Computed values

Task: estimate the DFT-PBEsol result for Pb2SSe (R-3m) (remark: without LO-TO splitting).
Answer: top zone-centre optical mode 188 1/cm

When NaI (Fm-3m) is measured, the highest zone-centre phonon is 115 cm⁻¹ (film, far-infrared transmission).
Task: estimate the PBE+D3 result for NaCl-type NaI (uniaxial strain ∥ [111]: -4.5%) (remark: without LO-TO splitting).
Answer: top zone-centre optical mode 133 1/cm

Task: estimate the rev-vdW-DF2 result for ZnPbSSe (P3m1, no. 156) (remark: without LO-TO splitting).
Answer: top zone-centre optical mode 249 1/cm

Q: What does PET-OMat-S (machine-learned potential) give for Al2Ni7Si2 (P-6m2, no. 187) (remark: without LO-TO splitting)?
A: The top zone-centre optical mode is 426 1/cm.

Q: What does PET-OMat-S (machine-learned potential) give for D019 Mg0.25Cd0.75 (remark: without LO-TO splitting)?
A: The top zone-centre optical mode is 184 1/cm.

Task: estimate the PET-OMat-S (machine-learned potential) result for In3B2As5 (R3m, no. 160) (remark: without LO-TO splitting).
Answer: top zone-centre optical mode 624 1/cm

Q: What does SevenNet-l3i5 (machine-learned potential) give for Al3MnN (P4/mmm, no. 123) (remark: doubtful: it relaxed to a cell whose proportions differ from the given one's by over 8%; without LO-TO splitting)?
A: The top zone-centre optical mode is 430 1/cm.

Q: What does MACE-MPA-0 (machine-learned potential) give for hcp Cd (P63/mmc, no. 194) (ε_biax = -1% in the (0001) plane) (remark: without LO-TO splitting)?
A: The top zone-centre optical mode is 83 1/cm.